With rVV10, we obtain for trigonal Zr2SSeTe2 (P3m1, #156) (at 0.5 GPa) a lowest Γ-point phonon frequency excluding acoustic modes (imaginary reported as negative) of 25.96 cm⁻¹. Calculations on RbNaIn<sub>2</sub>Si<sub>2</sub> (P4mm, no. 99) with PET-OMat-S (machine-learned potential) yield a lowest Γ-point phonon frequency excluding acoustic modes (imaginary reported as negative) of 56.40 cm⁻¹. With HISS, we obtain for Y<sub>2</sub>Sc<sub>4</sub>In<sub>2</sub>PN (I4/mmm, no. 139) an incompressibility of 89 GPa. With GGA-PBEsol, we obtain for CaGa4O7 (C2/c) a mean high-frequency relative permittivity of 3.424 and an isotropically averaged refractive index n(λ → ∞) of 1.850. With PBEsol on HSE06 bands+SOC, we obtain for ScAuO<sub>2</sub> (R-3m, no. 166) (+2% biaxial strain in the (0001) plane) a direction-averaged μ<sub>e</sub> at room temperature of 125.3 cm² V⁻¹ s⁻¹, an average in-plane electron mobility at room temperature (strain plane) of 152.7 cm² V⁻¹ s⁻¹, a cross-plane electron mobility (normal to the strained plane, 300 K) of 70.56 cm² V⁻¹ s⁻¹, a μ<sub>h</sub> (300 K, directional average) of 58.52 cm² V⁻¹ s⁻¹, a 300 K average hole mobility in the plane of the applied strain of 75.37 cm² V⁻¹ s⁻¹ and a hole mobility perpendicular to the strained plane at room temperature of 24.80 cm² V⁻¹ s⁻¹. Calculations on Mn<sub>2</sub>SnNi<sub>9</sub> (P-3m1, no. 164) with r²SCAN yield a heat of formation of -0.16 eV per atom. Calculations on VPt<sub>3</sub>Zn<sub>2</sub> (P4/mmm, no. 123) with GGA-PBEsol yield a C33 of 286.0 GPa, a C44 of 98.43 GPa, a Hill-averaged Poisson ratio of 0.316, a longitudinal acoustic velocity (polycrystalline average) of 4.726 km s⁻¹, a shear sound speed (polycrystalline) of 2.452 km s⁻¹ and an elastic-constant Debye temperature T<sub>D</sub> of 339.6 K. With r²SCAN, we obtain for Ba<sub>2</sub>TeO (P4/mmm, no. 123) a V/N of 34.9 Å3/atom. Experiment gives Ba2TeO (P4/nmm) a volume of 31.49 Å³/atom (200 K, diffraction). With r²SCAN, we obtain for In3Al2N2P3 (R3m) (+1.2% uniaxial strain along [1-100]) a mean lateral strain ε<sub>lat</sub> of -0.342 %. With GGA-PBEsol, we obtain for Ti3C (R-3c) (remark: without LO-TO splitting) a highest Γ-point phonon frequency of 632 cm⁻¹. Calculations on MgHfSiO<sub>5</sub> (Cc, no. 9) (at 8 GPa) with GGA-PBEsol (remark: without LO-TO splitting) yield a highest Γ-point phonon frequency of 1015 cm⁻¹. With r²SCAN, we obtain for NaH<sub>2</sub>N (Pmmn, no. 59) a calculated density of 1.719 g cm⁻³, an avg. NN distance r<sub>NN</sub> of 1.367 Å, a unit-cell edge length a of 3.339 Å, a length of lattice vector b of 3.929 Å, a lattice parameter c of 5.745 Å and a mean bond length between the Na site and its 9 nearest neighbours of 2.519 Å. Measurements on NaH2N (orthorhombic, Fddd) find a density of 1.39 g/cm³. Calculations on MnCo<sub>5</sub>Sb (P4/mmm, no. 123) with r²SCAN (remark: doubtful: it relaxed to a cell whose proportions differ from the given one's by over 8%) yield a lowest Γ-point phonon frequency excluding acoustic modes (imaginary reported as negative) of 92.91 cm⁻¹. With optB88-vdW, we obtain for silver monoiodide (AgI) (Cmme, no. 67) (remark: doubtful: it relaxed to a cell whose proportions differ from the given one's by over 8%) a V/N of 36.7 Å3/atom. In the lab, AgI (P6mm) shows a volume of 34.45 Å³/atom (diffraction). Calculations on Be<sub>2</sub>Zn<sub>2</sub>Te<sub>3</sub>S (Cm, no. 8) with r²SCAN yield a V/N of 23.1 Å3/atom. With HSE, we obtain for CoZnSb (F-43m, no. 216) a C44 of 44.04 GPa, a Hill-averaged Poisson ratio of 0.339, a longitudinal acoustic velocity (polycrystalline average) of 4.653 km s⁻¹, a shear sound speed (polycrystalline) of 2.296 km s⁻¹ and an elastic-constant Debye temperature T<sub>D</sub> of 301.1 K. With GGA-PBEsol, we obtain for trigonal IrAgK$_{2}$Cl$_{6}$ (P$\bar{3}$m1) a lowest Γ-point phonon frequency excluding acoustic modes (imaginary reported as negative) of -29.20 cm⁻¹, a mean high-frequency relative permittivity of 3.184 and an isotropically averaged refractive index n(λ → ∞) of 1.784. With LDA, we obtain for Al<sub>4</sub>CuIr (I422, no. 97) (remark: doubtful: the cell and its end members may not have kept one structure) an excess enthalpy over a mechanical mixture of I4/mcm Al<sub>2</sub>Cu and I4/mcm Al<sub>2</sub>Ir of -19.56 meV atom⁻¹. With r2SCAN+SOC, we obtain for CdHgSTe (Pmm2, no. 25) a V/N of 30.0 Å3/atom. With PET-OMAD-S (machine-learned potential), we obtain for B1 calcium monoselenide a polycrystalline shear modulus in the Voigt-Reuss-Hill approximation of 32.33 GPa, a Young's modulus (Voigt–Reuss–Hill average) of 79.14 GPa, a C11 of 111.3 GPa, a C12 of 16.00 GPa, a C44 of 24.83 GPa and a largest normal-mode wavenumber at the simulation cell's Brillouin-zone center of 191.8 cm⁻¹. With WC, we obtain for VIr3 (Pm-3m) (remark: without LO-TO splitting) a highest Γ-point phonon frequency of 184 cm⁻¹. Calculations on cupric selenide (CuSe) (Pmmn, no. 59) (on the lattice of CuTe) with LDA yield a lowest Γ-point phonon frequency excluding acoustic modes (imaginary reported as negative) of 79.77 cm⁻¹. With r²SCAN, we obtain for iron monosilicide (FeSi) (Pm-3m, no. 221) (+2% biaxial strain in the (110) plane, other dimensions held) a lowest Γ-point phonon frequency excluding acoustic modes (imaginary reported as negative) of 280.6 cm⁻¹. Calculations on LuInSe<sub>2</sub> (Cm, no. 8) with GGA-PBEsol (remark: doubtful: it relaxed to a cell whose proportions differ from the given one's by over 8%) yield a V/N of 26.3 Å3/atom. With GGA-PBEsol, we obtain for TaV<sub>2</sub>W<sub>3</sub>C<sub>3</sub> (P3m1, no. 156) a heat of formation of -0.35 eV per atom. With r²SCAN, we obtain for In<sub>2</sub>NSb (Pmc2<sub>1</sub>, no. 26) a calculated density of 6.370 g cm⁻³, an avg. NN distance r<sub>NN</sub> of 2.356 Å, a unit-cell edge length a of 4.002 Å, a length of lattice vector b of 7.153 Å, a lattice parameter c of 6.655 Å and a mean bond length between the Sb site and its 4 nearest neighbours of 2.818 Å. Calculations on NaZnSH (R-3m) with PET-OMat-S+D3(BJ) (machine-learned potential) yield a V/N of 16.0 Å3/atom. With GGA-PBEsol, we obtain for Pb<sub>7</sub>S<sub>5</sub>SeTe (R3m, no. 160) (remark: doubtful: the gap is so narrow that the bands may be inverted) a m<sub>e</sub>* of 0.12 m_0. With PBEsol+DMFT, we obtain for ilmenite-type zinc metatitanate (R-3, no. 148) a computed band-gap energy of 4.00 eV. Experimentally, ZnTiO3 (R-3) has a band gap of 3.1 eV. Calculations on CsMg<sub>4</sub>Sb<sub>3</sub> (P4/mmm, no. 123) (at 2 GPa) with WC yield a computed lowest direct bandgap of 0.889 eV. With GGA-PBEsol, we obtain for NaTlZnS2 (C2/m) (remark: without LO-TO splitting) a highest Γ-point phonon frequency of 276 cm⁻¹. Calculations on Mg<sub>4</sub>Au<sub>3</sub>Ga (P4/mmm, no. 123) with rev-vdW-DF2 yield an electronic density of states near the Fermi level (within about 0.2 eV) of 0.283 states/eV per atom.